* AcIr2Ge2 (I4/mmm, no. 139): r2SCAN density 12.72 g/cm³, decomposition energy (negative if stable) 10 meV atom⁻¹, cohesive energy Ec 5.90 eV atom⁻¹, DOS at EF 0.31 per eV per atom
* Mn2SiB2 (Cmmm): PBEsol density 6.36 g/cm³, DOS at EF 0.47 per eV per atom
* BaFe2S4 (I422): r2SCAN max. AM spin splitting 0.34 eV, mean altermagnetic spin-splitting energy ⟨ΔE⟩ 0.024 eV, altermagnetic (AM) stabilisation energy ΔE = min(E_non-AM) − min(EAM) 11.6 meV per magnetic atom
* ZrOsP (Pnma, no. 62): r2SCAN computed energy band gap 0.0 eV [measured: ZrOsP (P-62m): band gap 0 eV (a metal, no gap)]
* LiMgAgC4 (P2/c, no. 13): r2SCAN formation enthalpy 0.4 eV atom⁻¹
* Ba3As2S8 (C2/c, no. 15): r2SCAN formation enthalpy -1.3 eV atom⁻¹
* VO2 (Pca2_1, no. 29): r2SCAN+U formation enthalpy -2.5 eV atom⁻¹ [measured: V2O4 (P21/c): formation enthalpy -342 kcal/mol (298 K)]
* PtGa2I8 (C2/m, no. 12): r2SCAN+rVV10 volume per atom 39 Å³ per atom